First-principles data

With CHGNet 0.3.0 (machine-learned potential), we obtain for FeAgK₂F₆ (space group Fm3̄m, #225) (uniaxial [111] strain of -2%) (remark: not the ground state) a volume per atom of 16.8 A^3/atom.
With PBEsol, we obtain for In₂NAs (space group P3m1, #156) ((0001) biaxial strain, ε = -0.5%) a volume per atom of 21.1 A^3/atom.
Calculations on SnNiSe (space group P2₁3, #198) ((111) biaxial strain, ε = -1%) with PBE yield a volume per atom of 18.8 A^3/atom.
With PET-OMat-S (machine-learned potential), we obtain for Pd₂Si (space group P6₃/mmc, #194) (pressurized to 4.5 GPa) a volume per atom of 14.1 A^3/atom. In experiments on Pd2Si (P-62m) at ambient pressure, the volume is 13.94 Å³/atom (diffraction).
With AM05, we obtain for CaC2-type BaO₂ a volume per atom of 16.2 A^3/atom. Experiment gives it a volume of 16.52 Å³/atom (diffraction).
With Tersoff (force field), we obtain for ordered Si₀.₅Ge₀.₅ (space group Pmma, #51) ((100) biaxial strain, ε = -1%) a volume per atom of 21.0 A^3/atom.
With PET-OMat-S (machine-learned potential), we obtain for Hg₃Cd₂ZnS₃Te₃ (space group Cm, #8) ((001) biaxial strain, ε = +0.5%) a volume per atom of 30.6 A^3/atom.
Calculations on InScSiGeO₇ (space group C2, #5) (C2 chemical order, 0% hetero-pairs) with PBE yield a volume per atom of 12.6 A^3/atom.
Calculations on orthorhombic PtSi (uniaxial [100] strain of +1%) with PBEsol yield a volume per atom of 14.9 A^3/atom. As measured, unstrained PtSi (Pnma) has a volume of 14.95 Å³/atom (diffraction).
With PET-OMat-S (machine-learned potential), we obtain for ZnLiAsO₄ (space group I4̄, #82) a volume per atom of 13.4 A^3/atom.
Calculations on ZnMoCs₂F₆ (space group Fm3̄m, #225) with MACE-MPA-0 (machine-learned potential) yield a volume per atom of 24.6 A^3/atom.
With PBEsol, we obtain for Al₂NAs (space group P3m1, #156) a volume per atom of 15.9 A^3/atom.
With PET-MAD-S 1.6 (machine-learned potential), we obtain for TiAl₂O₅ (space group Cmc2₁, #36) (uniaxial [010] strain of +1%) a volume per atom of 10.2 A^3/atom.
Calculations on MoTaGeSi₃ (space group Amm2, #38) ((001) biaxial strain, ε = +1.5%) with PBEsol yield a volume per atom of 14.6 A^3/atom.
Calculations on PdAs₂ (space group I4/mmm, #139) with vdW-DF-cx yield a volume per atom of 17.7 A^3/atom. In the lab, PdAs2 (Pa-3) shows a volume of 17.81 Å³/atom (diffraction).
Calculations on ZrSe₂ (space group P3̄m1, #164) with PBE+D3(BJ) yield a volume per atom of 24.3 A^3/atom.
Calculations on Cd₃Se₂Te (space group Cmc2₁, #36) (uniaxial [100] strain of -3.6%) with PBEsol yield a volume per atom of 29.7 A^3/atom.
Calculations on ordered In₀.₅Ga₀.₅Te (space group P6̄m2, #187) with MACE-MPA-0+D3(BJ) (machine-learned potential) yield a volume per atom of 31.6 A^3/atom.
With GFN1-xTB (tight binding), we obtain for Ga4P3Sb (space group Amm2) (+1% uniaxial strain along [100]) a volume per atom of 24.0 A^3/atom.
With PBE, we obtain for natrite (Na₂CO₃) a volume per atom of 12.0 A^3/atom. In the lab, Na2CO3 (C2/m) shows a volume of 11.56 Å³/atom (295 K, diffraction).
With PBEsol, we obtain for TaV3Si3Ge (space group Pm) a volume per atom of 13.9 A^3/atom.
Calculations on zinc-blende GaN (space group F-43m) with PBE yield a volume per atom of 11.8 A^3/atom. In the lab, GaN (P63mc) shows a volume of 11.52 Å³/atom (diffraction).
Calculations on Al₂NiCo (space group P4/mmm, #123) ((100) biaxial strain, ε = -1.2%) with PBEsol yield a volume per atom of 11.4 A^3/atom.
With r2SCAN, we obtain for TiGeSiO6 (space group P2) (-2.4% uniaxial strain along [001]) a volume per atom of 16.5 A^3/atom.
With PBEsol, we obtain for CoRuMoTi (space group Pmmm, #47) a volume per atom of 13.5 A^3/atom.
Calculations on karrooite (MgTi2O5) (space group Cmcm) (+2% biaxial strain in the (100) plane) with GFN1-xTB (tight binding) yield a volume per atom of 10.2 A^3/atom. Experiment gives unstrained MgTi2O5 (Cmcm) a volume of 11.37 Å³/atom (diffraction).
With PBE, we obtain for TaCo6In (space group P63/mmc) a volume per atom of 12.6 A^3/atom.
Calculations on MoWS₂Se₂ (space group P3m1, #156) ((0001) biaxial strain, ε = -2.4%) with PET-OMat-S+D3(BJ) (machine-learned potential) yield a volume per atom of 17.9 A^3/atom.
Calculations on Zn₃CdMg₂O₆ (space group Cm, #8) (uniaxial [001] strain of -0.75%) with MACE-MPA-0+D3(BJ) (machine-learned potential) yield a volume per atom of 12.7 A^3/atom.
With MACE-MPA-0 (machine-learned potential), we obtain for HgCd₃S₂Se₂ (space group P3m1, #156) a volume per atom of 28.4 A^3/atom.
Calculations on KNa3Ga6 (space group I4mm) (-3% biaxial strain in the (001) plane) with LDA yield a volume per atom of 21.8 A^3/atom.
Calculations on ScB3N4 (space group Pmm2) with rev-vdW-DF2 yield a volume per atom of 10.6 A^3/atom.